Calculated properties

| compound | space group | case | theory | remark | result | experiment |
|---|---|---|---|---|---|---|
| RuNiAl4 | R-3m | - | PBEsol | - | density of electronic states g(E) within roughly 0.2 eV on either side of the Fermi level 0.549 states/eV per atom | - |
| tetragonal ordered W0.75Mo0.25O3 | P4 | +2% uniaxial strain along [001], other dimensions held | PBEsol | - | strain energy Es 2.234 meV per atom; stress along the uniaxial loading direction (positive for tension) 2.831 GPa | - |
| rock-salt HfB | Fm-3m | - | optB88-vdW | - | mean atomic volume 14.1 Å³ per atom | - |
| tetragonal CuSn2ZnO4 | P4mm | - | r2SCAN+D3(BJ) | - | mean atomic volume 14.2 Å³ per atom | - |
| Sb2Te3 (antimony telluride) | - | two-dimensional (2D) nanosheet | PBEsol | - | average in-plane Young's modulus Y2D 58.65 N/m | - |
| orthorhombic MnFePdPt | Pmm2 | - | PET-OMat-S (machine-learned potential) | not the ground state | bulk modulus 157 GPa | - |
| rhombohedral ordered EuSe0.5Te0.5 | R-3m | -1.6% biaxial strain in the (0001) plane | PBE | - | net spin moment 3.49 Bohr magnetons per atom | - |
| NbW2MoS8 | Pmm2 | +1% biaxial strain in the (010) plane | r2SCAN+D3(BJ) | - | longest S bond length in the first coordination shell 2.457 Å; (010) out-of-plane strain -0.312 % | - |
| monoclinic hafnium oxide | P2_1/c | -1% uniaxial strain along [010] | PBE | - | mean atomic volume 11.8 Å³ per atom | unstrained HfO2 (P21/c): volume = 11.53 Å³/atom (diffraction) |
| tetragonal ordered Mg0.2Zn0.8S | I-4m2 | - | LDA | - | hole effective mass mh* harmonically averaged over directions 0.404 m₀; VRH shear modulus G 32.12 GPa; E_VRH 85.01 GPa; C11 134.7 GPa; C12 39.09 GPa | - |
| cubic W3Mn20C6 | Fm-3m | - | PBE | - | largest on-site spin moment 0.950 Bohr magnetons | - |
| cubic PtZnAl | F-43m | - | PBEsol | without LO-TO splitting | highest phonon wavenumber at q = 0 (without LO–TO splitting) 263 cm-1 | - |
| Li2TiMoO6 | P4/mmm | - | PBE | - | unit cell dimension a 3.851 Å; c-axis length 7.735 Å; theoretical density 3.672 g/cm3; mean NN distance 1.990 Å | - |
| rhombohedral ordered LiTa0.5Nb0.5O3 | R-3 | +1.6% uniaxial strain along [0001] | MACE-MPA-0 (machine-learned potential) | - | strain energy Es 1.730 meV per atom; stress along the uniaxial loading direction (positive for tension) 3.159 GPa | - |
| cubic Ni3Pd | Fm-3m | at 8 GPa | MACE-MPA-0 (machine-learned potential) | - | minimum optical phonon frequency ω_min at the Γ point (imaginary modes negative) 177.6 cm-1 | - |
| Li2IrCd | F-43m | - | optB86b-vdW | - | minimum optical phonon frequency ω_min at the Γ point (imaginary modes negative) 138.6 cm-1 | - |